Computed values

Q: What does r2SCAN give for Ge2 Sr1 (114) (I41/amd, tetragonal)?
A: The surface energy γ is 0.6 J/m2.

Q: What does r2SCAN give for the (241) surface of Sc6Zr2N (C2/c)?
A: The surface energy γ is 1.3 J/m2.

Q: What does MS2 give for Li1 N1 (Immm, orthorhombic)?
A: The magnetic moment is 0.0 μ_B/atom.

Task: estimate the HSE06 result for stannite CuZn2GaSe4 (I-42m).
Answer: lattice thermal conductivity along the a axis at 300 K from the Boltzmann transport equation with HSE06 8.12 W m-1 K-1, lattice thermal conductivity along the b axis at 300 K from the Boltzmann transport equation with HSE06 8.12 W m-1 K-1, HSE06 lattice thermal conductivity κ_lat in the c direction at 300 K from the phonon Boltzmann equation 9.21 W m-1 K-1, thermal-conductivity-weighted median phonon mean free path at 300 K from HSE06 BTE calculations 132.8 nm, average lattice thermal conductivity without isotope scattering at 300 K from the Boltzmann transport equation using HSE06 8.62 W m-1 K-1 and Γ_4ph/Γ_total of heat-carrying modes (300 K, BTE, HSE06) 13.0 %

Q: What does r2SCAN+rVV10 give for Ag2 Ge1 Mg1 Se4 (I-4, tetragonal)?
A: The aa component of the lattice thermal conductivity tensor at 300 K (BTE with r2SCAN force constants) is 0.43 W m-1 K-1, the BTE-calculated b-direction phonon thermal conductivity κph at 300 K in r2SCAN is 0.43 W m-1 K-1, the c-axis κ_lat at 300 K from first-principles Boltzmann transport (r²SCAN) is 0.39 W m-1 K-1, the MFP below which phonons contribute 50% of κ_lat at 300 K (r²SCAN, BTE) is 2.3 nm, the average lattice thermal conductivity κL at 300 K without isotope scattering (Boltzmann transport equation, r2SCAN) is 0.42 W m-1 K-1 and the proportion of heat-carrying phonon scattering due to four-phonon interactions in an r2SCAN BTE calculation at 300 K is 30.8 %.

Task: estimate the r2SCAN, from the optical spectrum result for Zr8Sn4CN3 (P-3m1).
Answer: plasma frequency ωp of the free electrons 4.88 eV

Q: What does r2SCAN+rVV10 give for the (101) surface of Cd3Te2S (Cc)?
A: The surface energy γ is 0.4 J/m2.

Q: What does r2SCAN give for Ni1 Sc1 Si1 (Pnma, orthorhombic)?
A: The V/N is 15 Å^3/atom.
In experiments on it, the volume is 14.81 Å³/atom (diffraction).

Task: estimate the r2SCAN result for wurtzite-stannite Cu2ZnGeS4 (Pmn21, orthorhombic).
Answer: r2SCAN Boltzmann-transport lattice thermal conductivity κl along the best-conducting direction at 300 K 9.31 W m-1 K-1

Q: What does r2SCAN give for Ta1 Tc1 (Pm-3m, cubic)?
A: The bulk modulus B is 274 GPa.

Q: What does r2SCAN give for Ba3 Cl1 O2 (01-13) (P-3m1, trigonal)?
A: The work function is 2.4 eV.

Task: estimate the r2SCAN+U result for Mn1 S4 Zn3 (I-42m, tetragonal).
Answer: D_calc 3.88 g cm⁻³ and formation energy ΔEcp relative to the most competing phases 12 meV atom⁻¹

Task: estimate the r2SCAN+U result for Ni37 O40 (I4/mmm, tetragonal).
Answer: shear modulus G 101 GPa and modulus of elasticity in tension 260 GPa

Task: estimate the HSE06+D3 result for Cd2 Hg1 Te3 (Imm2, orthorhombic).
Answer: formation energy from the elements -0.4 eV atom⁻¹

Task: estimate the r2SCAN+rVV10 result for O4 P1 Tm1 (I41/amd, tetragonal).
Answer: V/N 11 Å^3/atom
Experimentally, it has a volume of 11.62 Å³/atom (diffraction).

Task: estimate the r2SCAN result for cubic K2LiAlF6.
Answer: r2SCAN Boltzmann-transport lattice thermal conductivity κl along the best-conducting direction at 300 K 2.70 W m-1 K-1